Simulation summary

Rh2AgCu3 [Pm] by GGA-PBEsol -> volume 13 Å³ per atom
CuPt-ordered In0.5Ga0.5P by GGA-PBE (remark: without LO-TO splitting) -> top optical phonon 338 cm⁻¹ [experimental value: In0.5Ga0.5P (alloy, F-43m): highest zone-centre phonon = 372 cm⁻¹ (infrared transmission)]
MgCd2Zn3O6 [Cm], +3.6% biaxial strain in the (100) plane, other dimensions held by mBJ -> hole mass (harmonic mean over directions) 1.184 m_e
CuC5N3H4S [P2_1, monoclinic] by r²SCAN+D3(BJ) -> volume 11 Å³ per atom [experimental value: volume = 12.08 Å³/atom (293 K, diffraction)]
HfTi2Mo3N6 [P3m1, trigonal], -1.6% biaxial strain in the (0001) plane by GGA-PBEsol -> density of states within about 0.4 eV of the Fermi level 0.375 states/eV per atom, energy relative to the unstrained cell 10.25 meV/atom, mean in-plane stress, positive in tension -10.36 GPa
Ti3Se4Te2 [P-3m1, trigonal] by PBE+D3(BJ) -> calculated band gap 0.0 eV
KZn4SbO3 [P-6m2, hexagonal] by MACE-MPA-0 (machine-learned potential) (remark: without LO-TO splitting) -> top optical phonon 539 cm⁻¹
BN, freestanding sheet, +1.5% biaxial strain in its plane by HSE -> electron affinity 1.0 eV
GeSi2N4 [Pm, monoclinic] by PET-MAD-S 1.6 (machine-learned potential) -> volume 11 Å³ per atom
CuAu-ordered InGaSb2 [P-4m2] by revPBE (remark: doubtful) -> elastic constant C44 28.03 GPa, Poisson's ratio (Hill average) 0.253, Vickers hardness (empirical estimate) 3.298 GPa, longitudinal speed of sound in a polycrystal 3.559 km/s, transverse speed of sound in a polycrystal 2.045 km/s, elastic Debye temperature 208.7 K
SnSSe, sheet by GGA-PBEsol (remark: doubtful) -> electron affinity 5.8 eV
ScSbSe3, freestanding sheet by GGA-PBE (remark: doubtful) -> ionization potential 4.8 eV